According to r2SCAN, orthorhombic Al4AsP3 (Amm2) (+2.4% [010] uniaxial strain) (remark: without LO-TO splitting) has an ω_max(Γ) of 428 cm⁻¹.
At the PBE+U level, PtMnFeO4 (Imma) shows a volume per atom of 12.3 Å³/atom.
According to r²SCAN+D3(BJ), trigonal Mo2SSe3 (P-3m1) ((0001) in-plane biaxial strain of +0.75%) has a theoretical bandgap of 0.66 eV.
At the PBE level, orthorhombic HfO4Zr (Cmmm) (remark: doubtful: it includes the strain energy of another functional's geometry) shows a ΔE (vs. R-3m phase) of -45.54 meV atom⁻¹.
At the PBEsol level, α-quartz O2Si (P3_121) shows a theoretical bandgap of 5.70 eV. Measurements on it find a band gap of 8.9 eV (hexagonal, direct).
According to PBE, ZnCd3O4 (Pm-3m) has an a of 4.697 Å, a density of 7.479 g/cm³ and a mean NN distance of 2.348 Å.
At the PBE+D4 level, an isolated sheet of Bi2STe2 (biaxially strained in plane by +1%) shows a theoretical lowest direct band-gap energy E_dir of 1.172 eV.
According to TPSS, tetragonal Cu4RbS3 (P4/mmm) (shear strain of +3.6% between the [110] and [001] directions) has a density of states within about 0.2 eV of the Fermi energy of 0.519 states/eV per atom.
According to SCAN, orthorhombic HfNbO8Zr2 (Pmm2) (uniaxially strained by +3% along [100], zero transverse strain) has a theoretical bandgap of 0.00 eV.
At the rev-vdW-DF2 level, cubic MnS2 (Pa-3) shows a density of states within about 0.4 eV of the Fermi energy of 0.625 states/eV per atom, a spin polarization P close to the Fermi level of -94.57 % and a largest local spin magnetic moment μ_spin of 1.102 μ_B. Experiment gives MnS2 (pyrite, Pa-3) an ordered moment of 5 μB (for Mn).
At the LDA level, ZrSiO4 (Cmmm) (at 3 GPa) shows a theoretical bandgap of 1.43 eV. When ZrSiO4 (phase not stated) at ambient pressure is measured, the band gap is 6.5 eV.
At the PBEsol level, PbHg2ZnTe4 (P1) shows a heat of formation of -0.18 eV per atom.
At the HSE06 level, cubic O3PbSi (Pm-3m) (shear strain of +4.5% between the [001] and [110] directions) shows a theoretical lowest direct band-gap energy E_dir of 4.266 eV.
According to PBE, orthorhombic Ge2NiZr (Pmn2_1) has a largest Ni–ligand distance in the first coordination shell of 2.500 Å.
According to SCAN, monoclinic LaO6Ti2Y (Pm) (lattice fixed to that of LaYSc2O6) has a density of states within about 0.2 eV of the Fermi energy of 0.151 states/eV per atom, a spin polarization P close to the Fermi level of 99.99 % and a largest local spin magnetic moment μ_spin of 0.892 μ_B.
According to r2SCAN, monoclinic Mn3O9Pb2 (Cc) has a largest local spin magnetic moment μ_spin of 3.540 μ_B.
According to r2SCAN, tetragonal Cu3In4 (I4/mmm) ((100) in-plane biaxial strain of +3%) has a density of states within about 0.2 eV of the Fermi energy of 0.359 states/eV per atom, a strain energy Es of 7.638 meV atom⁻¹ and an average in-plane stress (σxx + σyy)/2 (tensile > 0) of 1.966 GPa.
At the WC level, hexagonal C2TaV (P-6) (at p = 20 GPa) shows a theoretical bandgap of 0.00 eV.
At the GFN1-xTB (tight binding) level, monoclinic GeSi3 (Cm) (+0.75% [100] uniaxial strain) shows a volume per atom of 22.6 Å³/atom.
According to PBE+D3(BJ), monoclinic MoS2Se2W (Cm) (shear strain of +1.2% between the [010] and [001] directions) has a theoretical lowest direct band-gap energy E_dir of 1.399 eV. In experiments on MoS2Se2W (alloy, P63/mmc), the optical gap is 1.74 eV (nanostructure, UV-Vis absorbance).
At the rigid-ion Morse (force field) level, orthorhombic Ba2O6SnTi (Pmm2) (+1% [001] uniaxial strain) (remark: doubtful) shows a volume per atom of 13.5 Å³/atom.
At the PET-OMat-S (machine-learned potential) level, tetragonal GeS4Si (I-4) (-1.5% [001] uniaxial strain) shows a lowest zone-centre optic mode frequency (negative when imaginary) of 95.26 cm⁻¹.
According to PBE, zircon-type CeO4V ((100) in-plane biaxial strain of +1.6%) has a cell length c of 6.579 Å, a density of 4.703 g/cm³, a mean NN distance of 1.850 Å, a smallest first-neighbour distance of cerium of 2.389 Å, a largest Ce–ligand distance in the first coordination shell of 2.560 Å and a (100) out-of-plane strain of -0.818 %. Experiment gives unstrained CeO4V (kusuite, tetragonal, I41/amd) a density of 4.76 g/cm³. Experiment gives unstrained CeO4V (zircon, I41/amd) a = 7.399, c = 6.482 Å (powder XRD).
At the r²SCAN+D3(BJ) level, tetragonal CaCl2H2Na2 (P4/mmm) (remark: doubtful: it includes the strain energy of another functional's geometry) shows a heat of formation of -1.30 eV per atom.